{"formula": "Tl2CsScF6", "sg": "I4/m", "case": "at 4 GPa", "xc": "r2SCAN", "mean atomic volume [Å3/atom]": 18.5}
{"formula": "tungsten disulfide", "sg": "P6_3/mmc", "xc": "r2SCAN+D3(BJ)", "mean atomic volume [Å3/atom]": 18.0, "experimental value": "volume = 17.68 Å³/atom (diffraction)"}